According to LAK, HfTiC2 in R-3m (-2.25% biaxial strain in the (0001) plane, other dimensions held) has an average DOS within approximately ±0.2 eV of the Fermi level of 0.115 states/eV per atom.

According to PBE, ZrSi3C2Ge2 in Cmm2, no. 35 (P = 5 GPa) has an average DOS within approximately ±0.2 eV of the Fermi level of 0.206 states/eV per atom.

According to PBE, LaIrPb3 in I4mm, no. 107 has an average DOS within approximately ±0.2 eV of the Fermi level of 0.397 states/eV per atom, a directionally averaged bare plasma frequency of 2.630 eV, a bare in-plane plasma frequency ω_p,ab of 2.598 eV, an ω_p ∥ c of 2.693 eV, a ⟨ρλ⟩ (orientational average) of 32.71 10⁻¹⁶ Ω m² and a basal-plane resistivity scaling figure of merit (ρ_0λ) of 34.12 10⁻¹⁶ Ω m².

At the AM05 level, Pd in Fm-3m, no. 225 (-1% isotropic strain within the (001) plane) shows an average DOS within approximately ±0.2 eV of the Fermi level of 2.168 states/eV per atom and a ⟨v_F⟩ of 2.883 10⁵ m/s.

According to r2SCAN, FeMn3Zn4 in P4/mmm, no. 123 has an average DOS within approximately ±0.2 eV of the Fermi level of 0.570 states/eV per atom, a spin polarisation near the Fermi level of -54.82 % and a largest atomic spin magnetic moment of 3.400 Bohr magnetons.

At the r²SCAN+rVV10 level, YTaSe4 in P-6m2, no. 187 (at the lattice parameters of InTaSe4) shows an average DOS within approximately ±0.2 eV of the Fermi level of 1.005 states/eV per atom.

According to PBEsol, VWGe2Si2 in P4/mmm, no. 123 (-1% isotropic strain within the (001) plane) has an average DOS within approximately ±0.2 eV of the Fermi level of 0.338 states/eV per atom, an elastic strain energy of 3.847 meV/atom and an average in-plane stress (tensile positive) of -4.252 GPa.

According to PBEsol, CrTi3ZrN5 in I4mm, no. 107 has an average DOS within approximately ±0.2 eV of the Fermi level of 0.366 states/eV per atom, a spin polarisation near the Fermi level of -11.54 % and a largest atomic spin magnetic moment of 1.992 Bohr magnetons.

According to PBE, Co2NiCu in P-6m2, no. 187 has an average DOS within approximately ±0.2 eV of the Fermi level of 0.955 states/eV per atom, a ⟨v_F⟩ of 3.089 10⁵ m/s, a spin polarisation near the Fermi level of -65.81 %, a largest atomic spin magnetic moment of 1.670 Bohr magnetons, a directionally averaged bare plasma frequency of 6.034 eV and a bare in-plane plasma frequency ω_p,ab of 6.334 eV.

According to PBEsol, HfZrTi2Si4 in Pmm2, no. 25 has an average DOS within approximately ±0.2 eV of the Fermi level of 0.437 states/eV per atom.

According to WC, NiFe in P-6m2, no. 187 has an average DOS within approximately ±0.2 eV of the Fermi level of 0.821 states/eV per atom, a ⟨v_F⟩ of 3.430 10⁵ m/s, a spin polarisation near the Fermi level of -53.10 % and a largest atomic spin magnetic moment of 2.508 Bohr magnetons. When NiFe (alloy, Fm-3m) is measured, the ordered moment is 2.6 μB (for Fe, neutron diffuse scattering).

According to PBEsol, PtNi3Al4 in R3, no. 146 (P = 1.5 GPa) has an average DOS within approximately ±0.2 eV of the Fermi level of 0.252 states/eV per atom.

At the RPBE level, MnFePdPt in Pmm2, no. 25 (at the lattice parameters of MnFePdNi) shows an average DOS within approximately ±0.2 eV of the Fermi level of 0.762 states/eV per atom, a ⟨v_F⟩ of 3.628 10⁵ m/s, a spin polarisation near the Fermi level of -54.53 % and a largest atomic spin magnetic moment of 3.654 Bohr magnetons.

At the revPBE level, Cr2AlB2 MAB phase shows an average DOS within approximately ±0.2 eV of the Fermi level of 0.501 states/eV per atom.

According to LDA, Hf3Cr3C4 in P3m1 (remark: doubtful) has an average DOS within approximately ±0.2 eV of the Fermi level of 0.338 states/eV per atom, a spin polarisation near the Fermi level of -8.99 % and a largest atomic spin magnetic moment of 1.951 Bohr magnetons.

According to PW91, PdCuSn8 in C222, no. 21 (uniaxially strained by +1.2% along [100]) has an average DOS within approximately ±0.2 eV of the Fermi level of 0.426 states/eV per atom.